With vdW-DF, we obtain for GaPdY₂ (No. 38) an atomic volume of 24 Å3/atom.

Calculations on ordered Hg₀.₃₇₅Zn₀.₆₂₅S₀.₆₂₅Se₀.₃₇₅ (No. 156) (biaxially strained by +1.2% in the (0001) plane) with DFT-r2SCAN yield an atomic volume of 23 Å3/atom.

Calculations on MnAl3 (Pm-3m) (at 12 GPa) with MACE-MPA-0 (machine-learned potential) yield an atomic volume of 13 Å3/atom.

With GFN1-xTB (tight binding), we obtain for ordered Ga₀.₂₅Al₀.₇₅P₀.₂₅As₀.₇₅ (No. 38) (biaxially strained by +1.5% in the (001) plane) an atomic volume of 22 Å3/atom.

With DFT-r2SCAN, we obtain for Al3NP2 (P63mc) (at 5 GPa) an atomic volume of 16 Å3/atom.

With DFT-HSE06, we obtain for Cd₂Si₂BiAs₃ (No. 5) an atomic volume of 26 Å3/atom.

Calculations on Al₂ScCu₃O₆ (No. 12) with DFT-PBEsol yield an atomic volume of 11 Å3/atom.

With DFT-PBEsol, we obtain for Ba2AsCl (P4/mmm) an atomic volume of 34 Å3/atom.

With BLYP, we obtain for BaSrCa2Bi2O (I4mm) an atomic volume of 32 Å3/atom.

In experiments on unstrained SrZnO2 (Pnma), the volume is 13.90 Å³/atom (diffraction). With DFT-r2SCAN, we obtain for SrZnO2 (R-3m) (+2.4% biaxial strain in the (0001) plane) an atomic volume of 20 Å3/atom.

Calculations on Be₃HgS₂Se₂ (No. 25) (biaxially strained by +0.8% in the (001) plane) with MACE-MPA-0 (machine-learned potential) yield an atomic volume of 19 Å3/atom.

In experiments on VCoSi (Pnma), the volume is 12.23 Å³/atom (293 K, diffraction). With DFT-r2SCAN, we obtain for VCoSi (P63mc) an atomic volume of 12 Å3/atom.

With rigid-ion Morse (force field), we obtain for LiFeZrSnO6 (R3) (remark: not the ground state) an atomic volume of 11 Å3/atom.

Calculations on Cd6ZnTe7 (R3m) with r2SCAN+rVV10 yield an atomic volume of 34 Å3/atom.

With GAM, we obtain for V₂Mg₃O₈ (No. 64) (biaxially strained by +1% in the (001) plane) an atomic volume of 12 Å3/atom.

With DFT-HSE06, we obtain for Ni₂ZnCa₂ (No. 12) an atomic volume of 19 Å3/atom.